formula	space group	case	measured	functional	remark	vacuum work function [eV]
Rh3Ta	-	(0001) slab, thickness t ≈ 11 Å	-	SOGGA	-	5.0
MgHfZn2	Fm-3m	(110) surface, 6.9 Å film	-	SOGGA	-	4.4
Bi2La3Se(10-10) surface	P-3m1, No. 164	15.7 Å slab	-	HSE03	-	3.0
BiCu2Ba2S5(010) surface	C2/m, No. 12	4.0 Å slab	-	HSE06	-	4.6
Sc3GeTe2	C2/c	(010) surface, 6.0 Å film	-	r²SCAN+SOC	-	3.6
Ta5Co	C2/m	(100) surface, 9.6 Å film	-	HSE06	doubtful	4.1
Y2C electride	R-3m	(11-20) surface, 10.7 Å film	Y2C (R-3m): work function = 2.9 eV (polycrystal, photoelectron spectroscopy)	r²SCAN	-	2.8
Al3Ga7(110) surface	C2/m, No. 12	7.7 Å slab	-	HSE06	-	4.4
La3Cu2Sn2	Immm	(100) surface, 10.9 Å film	-	LDA	doubtful	3.5
Au4SrBa(11-20) surface	P6/mmm, No. 191	4.8 Å slab	-	HSE06	doubtful	4.1
Rh5Ge3(100) surface	Pbam, No. 55	10.8 Å slab	-	HSE06	-	4.5
GaAuSc(11-20) surface	P63/mmc, No. 194	8.8 Å slab	-	HSE06	-	4.4
Zn2Ni3W(101) surface	P4/mmm, No. 123	7.7 Å slab	-	HSE06	-	4.4
MoTiSe4	Cm, No. 8	2D sheet, thickness of 4 layers	-	rVV10	-	5.7
VNbSi(001) surface	Pnma, No. 62	11.8 Å slab	-	PBEsol	-	4.3
AlAg2La8(110) surface	C2/m, No. 12	9.8 Å slab	-	r²SCAN+SOC	-	2.7